Within PET-OMat-S (machine-learned potential), WTi (Cmmm) (-2% biaxial strain in the (001) plane) is found to have a cell volume per atom of 16.0 Å³/atom.
LaFe4P12 (Im-3) was studied in PET-OMat-S (machine-learned potential), where its cell volume per atom equals 14.1 Å³/atom. Experiment gives it a volume of 14.13 Å³/atom (diffraction).
Within DFT (PBEsol), TiZrBa2O6 (P4/mmm) (+1% uniaxial strain along [110]) is found to have an average transverse strain of -0.228 %.
Within DFT (PBE), MoNb3N4 (Pm-3m) is found to have a cell volume per atom of 10.6 Å³/atom.
Mo2WNb (Pm) (+1% biaxial strain in the (001) plane) was studied in PET-OMAD-S (machine-learned potential), where its cell volume per atom equals 16.1 Å³/atom.
Within DFT (PBE), Ni3CoSi8 (R-3m) (-0.5% biaxial strain in the (0001) plane) is found to have a cell volume per atom of 13.1 Å³/atom.
Within DFT (PBE), Zr3HfO8 (P-4m2) (+0.75% biaxial strain in the (001) plane) is found to have a cell length a of 3.644 Å, a cell length c of 10.51 Å, a density of 6.903 g/cm³, an avg. NN distance rNN of 2.084 Å, a smallest first-neighbour distance of oxygen of 2.080 Å and a maximum first-shell bond length around oxygen of 2.086 Å.
CGeSi14 (P-4m2) was studied in PET-OMat-S (machine-learned potential) (remark: without LO-TO splitting), where its highest-frequency Γ mode without LO–TO splitting equals 612 cm⁻¹.
Within DFT (PBE), Pt3Ge3BC (Amm2) (remark: doubtful) is found to have a D(E) averaged from about 0.2 eV below to about 0.2 eV above EF of 0.365 states/eV per atom.
Within MACE-MPA-0 (machine-learned potential), HfTiSi4 (F222) is found to have a formation enthalpy of -0.49 eV/atom.
Within PW91, NbTiCN (R3m) is found to have a D(E) averaged from about 0.2 eV below to about 0.2 eV above EF of 0.358 states/eV per atom and an average Fermi velocity of 6.106 10⁵ m/s.
rhombohedral Sb was studied in DFT (PBE) (remark: doubtful), where its energy difference ΔE with respect to the Pm-3m phase equals -60.96 meV/atom.